delafossite PrCuO₂, -2% uniaxial strain along [1-100] / PBE / lattice constant c 17.20 Å / density 5.698 g/cm³ / mean distance to the nearest neighbour 1.960 Å / shortest distance from O to its first shell of neighbours 1.823 Å / longest distance from O to its first shell of neighbours 1.823 Å / mean transverse strain 0.652 % [experiment: unstrained PrCuO2 (R-3m): a = 3.75, c = 17.09 Å (diffraction)]
CaLa₂S₄ (space group I4̄2d, No. 122), -2% biaxial strain in the (001) plane / vdW-DF2 / mean electron mass 0.56 electron masses
Mg₄TeSe₃ (space group R3m, No. 160) / RPBE / lowest optical phonon at the zone centre (negative if imaginary) 34.11 cm⁻¹
CsNaSnF₆ (space group P3m1, No. 156) / PBEsol / density 4.085 g/cm³ / mean distance to the nearest neighbour 2.129 Å / lattice constant a 6.153 Å / lattice constant c 4.818 Å / mean distance from the Na site to its 12 nearest neighbours 3.176 Å